DFT results

Calculations on the point defect Cu(Sn) in SnGe₆Se₃Te₄ in Cm, #8 (1 in every 4 substituted) with DFT-LDA yield a calculated largest energy gap near the Fermi level of 0.243 eV and a calculated E_LUMO − E_HOMO of 0.000 eV.

With HSE06 hybrid DFT, we obtain for the point defect Mn(Sn) in strontium orthostannate (Sr₂SnO₄) in P4₂/ncm, #138 (1 in every 4 substituted) a calculated largest energy gap near the Fermi level of 2.987 eV, a calculated E_LUMO − E_HOMO of 2.987 eV, a net spin magnetization integrated over the cell of 3 μ_B and a maximum site-projected spin moment of 2.763 μ_B. Measurements on undoped Sr2SnO4 (Cmce) find an optical gap of 4.6 eV (roughly, at an unstated temperature, by optical absorption).

Calculations on Ba substituting for Cs (18-fold site) in Cs6Fe2O5 in Cm (1 in 12) with r2SCAN meta-GGA (remark: doubtful: the moment doesn't fit the electron count, so bands are partly filled on this k-mesh) yield a calculated largest energy gap near the Fermi level of 1.747 eV and a calculated E_LUMO − E_HOMO of 0.000 eV.

Calculations on 1T-PtS2 in P-3m1 with DFT-LDA yield a calculated largest energy gap near the Fermi level of 0.552 eV and a calculated E_LUMO − E_HOMO of 0.552 eV. Measurements on PtS2 (P-3m1) find a band gap of 0.95 eV.

Calculations on AgNCO in Cmcm with HSE06+D3(BJ) yield a calculated largest energy gap near the Fermi level of 3.327 eV and a calculated E_LUMO − E_HOMO of 3.327 eV. As measured, AgNCO (Cmcm) has an optical gap of 4.0 eV (optical).

Calculations on Ba substituting for Cs in CsCl2 in I4/mmm (1 in 10) with HSE06 hybrid DFT yield a calculated largest energy gap near the Fermi level of 2.307 eV, a calculated E_LUMO − E_HOMO of 2.307 eV, a net spin magnetization integrated over the cell of 1 μ_B and a maximum site-projected spin moment of 0.456 μ_B.

Calculations on GeSi7 in P-4m2 with HSE06 hybrid DFT yield a calculated largest energy gap near the Fermi level of 1.092 eV and a calculated E_LUMO − E_HOMO of 1.092 eV.

Calculations on the point defect Ti(Ta)⁰ (8-fold site) in MgTiTa₂O₈ in C2, #5 (calculated in a cell of 24 atoms) with r2SCAN meta-GGA yield a calculated largest energy gap near the Fermi level of 2.779 eV and a calculated E_LUMO − E_HOMO of 0.000 eV.

With r²SCAN50, we obtain for the point defect Al(In) (site 3 of 4) in In₂GaPAs₂ in P3m1, #156 (1 in every 12 substituted) a calculated largest energy gap near the Fermi level of 2.900 eV and a calculated E_LUMO − E_HOMO of 2.900 eV.

Calculations on Zn₃Ga₂Ge₃N₈ in P4̄, #81 with HSE06 hybrid DFT yield a calculated largest energy gap near the Fermi level of 2.751 eV and a calculated E_LUMO − E_HOMO of 2.751 eV.

With HLE17, we obtain for the point defect V(Ca)⁰ (4-fold site) in Ca₃NbN₃ in Cmcm, #63 (calculated in a cell of 28 atoms) (remark: doubtful: the moment doesn't fit the electron count, so bands are partly filled on this k-mesh) a calculated largest energy gap near the Fermi level of 0.313 eV and a calculated E_LUMO − E_HOMO of 0.000 eV.

Calculations on SrPdBi₂O₆ in R3, #146 with WC yield a calculated largest energy gap near the Fermi level of 0.957 eV and a calculated E_LUMO − E_HOMO of 0.957 eV.

Calculations on the point defect Ga(Zn) (site 2 of 3) in Hg₃Zn₃S₂Se₄ in P3m1, #156 (1 in every 12 substituted) with HSE06 hybrid DFT yield a calculated largest energy gap near the Fermi level of 0.446 eV and a calculated E_LUMO − E_HOMO of 0.000 eV.

Calculations on ordered W₀.₇₅Mo₀.₂₅Se₀.₅Te₁.₅ in P6̄m2, #187 with HSE06 hybrid DFT yield a calculated largest energy gap near the Fermi level of 0.708 eV and a calculated E_LUMO − E_HOMO of 0.708 eV.

Calculations on Te substituting for S (site 6 of 8) in AsS2 in P21 (2.08% Te) with HSE06+D3(BJ) yield a calculated largest energy gap near the Fermi level of 1.818 eV and a calculated E_LUMO − E_HOMO of 1.818 eV.

Calculations on V substituting for Mg in MgMoN2 in P63/mmc (1 in 8) with HSE06 hybrid DFT yield a calculated largest energy gap near the Fermi level of 1.136 eV, a calculated E_LUMO − E_HOMO of 1.136 eV, a net spin magnetization integrated over the cell of 3 μ_B and a maximum site-projected spin moment of 2.284 μ_B.

Calculations on In₂GaP₃ in Pmn2₁, #31 with HSE06 hybrid DFT yield a calculated largest energy gap near the Fermi level of 1.651 eV and a calculated E_LUMO − E_HOMO of 1.651 eV.

Calculations on the point defect N(S) (next to 3 Cd) in PbCd₃S₄ in Cm, #8 (1 in every 16 substituted) with HSE06 hybrid DFT yield a calculated largest energy gap near the Fermi level of 1.230 eV, a calculated E_LUMO − E_HOMO of 1.230 eV, a net spin magnetization integrated over the cell of 1 μ_B and a maximum site-projected spin moment of 0.575 μ_B.

Calculations on CdIn₄As₄Se in R3m, #160 with HSE06 hybrid DFT yield a calculated largest energy gap near the Fermi level of 0.410 eV and a calculated E_LUMO − E_HOMO of 0.410 eV.

Calculations on Ga3Al3PSb5 in Pmm2 with HSE06 hybrid DFT yield a calculated largest energy gap near the Fermi level of 1.067 eV and a calculated E_LUMO − E_HOMO of 1.067 eV.

With HISS, we obtain for the point defect V(Zn)⁰ (site 1 of 2) in ordered Cd₀.₄Hg₀.₂Zn₀.₄S in Cm, #8 (calculated in a cell of 30 atoms) a calculated largest energy gap near the Fermi level of 1.952 eV, a calculated E_LUMO − E_HOMO of 0.000 eV and a maximum site-projected spin moment of 0.428 μ_B.

With HSE06 hybrid DFT, we obtain for chalcopyrite cadmium silicon arsenide in I4̄2d, #122 a calculated largest energy gap near the Fermi level of 1.460 eV and a calculated E_LUMO − E_HOMO of 1.460 eV. In experiments on it, the band gap is 1.55 eV (chalcopyrite).

With DFT (PBEsol), we obtain for the point defect Mo(Ge) (6-fold site) in germanium nitride (Ge₃N₄) in I4₁/amd, #141 (1 in every 12 substituted) (remark: doubtful: the moment doesn't fit the electron count, so bands are partly filled on this k-mesh) a calculated largest energy gap near the Fermi level of 0.452 eV and a calculated E_LUMO − E_HOMO of 0.000 eV.

Calculations on the point defect V(O)⁰ in K₂HfTeO₆ in Fm3̄m, #225 (calculated in a cell of 40 atoms) with HSE06 hybrid DFT yield a calculated largest energy gap near the Fermi level of 3.010 eV and a calculated E_LUMO − E_HOMO of 3.010 eV.